Experimentally, PbHfS3 (Pnma) has a volume of 23.40 Å³/atom (diffraction). PbHfS3 (Pm-3m) was studied in DFT (r2SCAN), where its cell volume per atom equals 24.1 Å³ per atom. Ag$_5$FCl$_4$ (#139) (keeping the Ag$_5$FBr$_4$ lattice) was studied in DFT-PBEsol, where its calculated minimum direct energy gap equals 1.051 eV. Within GAM, Ta$_4$VWMn$_2$ (#123) (+3% equibiaxial strain in (001), other strain components zero) is found to have an average DOS within approximately ±0.2 eV of the Fermi level of 0.768 states/eV per atom, an energy difference ΔE with respect to the unstrained lattice of 40.64 meV per atom and a mean biaxial stress (tension positive) of 13.66 GPa. Experiment gives C6H8N2O2 (P21/c) at ambient pressure a volume of 8.64 Å³/atom (173 K, diffraction). Within HSE06+D3(BJ), C$_6$H$_8$N$_2$O$_2$ (#14) (at 4.5 GPa) is found to have a cell volume per atom of 7.2 Å³ per atom. Within DFT-PBEsol, Li$_2$KICl$_2$ (#121) (remark: doubtful) is found to have a harmonic average of the effective mass of holes over crystal directions of 1.972 m_e. MnFe5PtCo (Amm2) was studied in GAM, where its cell volume per atom equals 12.9 Å³ per atom. SrFeVF$_7$ (#5) was studied in DFT (r2SCAN), where its maximum local spin moment equals 3.780 Bohr magnetons. Within DFT-PBEsol, C$_4$H$_7$I$_2$NTe$_2$ (#9) is found to have a cell volume per atom of 16.6 Å³ per atom. Within MS-B86bl, Zr$_3$NO (#148) ([1$\bar{1}$00]–[0001] shear strain: +2.25%) is found to have an average DOS within approximately ±0.2 eV of the Fermi level of 0.471 states/eV per atom. Within DFT-PBEsol, Ni$_5$Ag$_3$ (#65) is found to have a cell volume per atom of 12.7 Å³ per atom. WMoRuNi (#25) was studied in PET-OMat-S (machine-learned potential), where its E$_f$ equals 0.04 eV per atom. Ge$_7$SiC$_4$ (#156) was studied in hybrid DFT (HSE06), where its calculated band gap E$_g$ equals 0.00 eV. Within DFT (r2SCAN), V$_3$Nb$_5$ (#123) (keeping the V$_3$Mo$_5$ lattice) (remark: doubtful: two programs disagree under PBEsol) is found to have a R(589 nm) of 62.04 %, a refractive index at a wavelength of 589 nm of 3.168 and an extinction coefficient κ (λ = 589 nm) of 4.001. Ta$_2$AgCo$_3$Ni$_2$ (#65) was studied in DFT-PBEsol, where its cell volume per atom equals 12.5 Å³ per atom. MnPtCu2 (P4/mmm) (at 2.5 GPa) was studied in DFT-PBEsol, where its magnetic moment equals 1.13 μB/atom. Sb$_2$NaTe$_4$ (#156) was studied in rev-vdW-DF2, where its cell volume per atom equals 33.2 Å³ per atom. TiSnPtTe6 (Cm) (-2.4% biaxial strain in the (010) plane) was studied in rev-vdW-DF2, where its cell volume per atom equals 27.5 Å³ per atom. Within DFT-PBEsol, Mn$_2$FeGe$_3$ (#65) is found to have an average DOS within approximately ±0.2 eV of the Fermi level of 0.491 states/eV per atom, a spin polarization near the Fermi level of -29.70 %, a maximum local spin moment of 1.899 Bohr magnetons, an E$_{MCA}$ (positive: easy axis, negative: easy plane) of -0.046 meV per atom, a uniaxial magnetocrystalline anisotropy constant K$_u$ (positive for easy axis) of -0.515 MJ/m³ and a μ$_{orb}$ of the most magnetic element of 0.027 Bohr magnetons. Within r2SCAN-L, BaOsF$_6$ (#148) (remark: doubtful: it includes the strain energy of another functional's geometry) is found to have an E$_f$ of -2.68 eV per atom. Al$_3$InN$_4$ (#221) was studied in HSEsol, where its calculated minimum direct energy gap equals 4.517 eV and its median energy of optical transitions equals 9.319 eV. Within DFT-PBEsol, Mo$_7$Ni (#10) is found to have an average Mo-site bond length (8 nearest neighbors) of 2.681 angstrom. Ca$_8$Pd$_5$AuZn$_2$ (#42) (Fmm2 configuration, 50% heteroatomic pairs) was studied in DFT (r2SCAN), where its E$_f$ equals -0.61 eV per atom. Within DFT-PBEsol, tristrontium aluminate (#167) is found to have an elastic stiffness coefficient c$_{33}$ of 98.31 GPa, an elastic stiffness coefficient c$_{44}$ of 10.46 GPa, a ν$_H$ of 0.368, a longitudinal acoustic velocity (polycrystalline average) of 4.962 km s⁻¹, a polycrystalline transverse sound velocity of 2.265 km s⁻¹ and a θ$_D$^el of 308.1 K. Cu$_2$B$_2$S$_3$Se (#7) was studied in DFT-PBEsol, where its electron effective mass m* equals 0.43 m_e. Within Hartree-Fock+SOC, Zn2SnSiP4 (I-4) is found to have a calculated band gap E$_g$ of 7.49 eV. Within DFT (r2SCAN), Cd2Y4Au4ZnAgIn6 (Imm2) is found to have an E$_f$ of -0.55 eV per atom. Ca$_3$ScNSb$_2$ (#71) (+0.5% strain applied along the [010] axis) was studied in hybrid DFT (HSE06), where its calculated band gap E$_g$ equals 0.42 eV. LaAlO (#129) (under biaxial strain of -1% in the (001) plane) was studied in DFT (r2SCAN), where its calculated band gap E$_g$ equals 0.00 eV. Within DFT (LDA), MnRuRhGe (#216) (under biaxial strain of -1% in the (001) plane) is found to have an average DOS within approximately ±0.2 eV of the Fermi level of 0.579 states/eV per atom, an average v$_F$ of 2.209 10⁵ m/s, a spin polarization near the Fermi level of 94.48 %, a maximum local spin moment of 3.131 Bohr magnetons, an E$_{MCA}$ (positive: easy axis, negative: easy plane) of 0.023 meV per atom and a uniaxial magnetocrystalline anisotropy constant K$_u$ (positive for easy axis) of 0.281 MJ/m³. Ir$_4$P$_4$Se$_3$S (#146) was studied in HLE16, where its harmonic average of the effective mass of holes over crystal directions equals 0.464 m_e. BeCdHgSe$_3$ (#156) (+1% equibiaxial strain in (0001), other strain components zero) was studied in ωB97X, where its calculated band gap E$_g$ equals 5.55 eV. Na$_2$Ba$_2$UO$_2$S$_4$ (#2) (+4.5% equibiaxial strain in (001), other strain components zero) was studied in DFT (r2SCAN), where its lowest zone-center optical phonon frequency (negative if imaginary) equals 71.09 cm-1, its average electronic part of the relative permittivity equals 4.446 and its isotropically averaged refractive index n(λ → ∞) equals 2.109.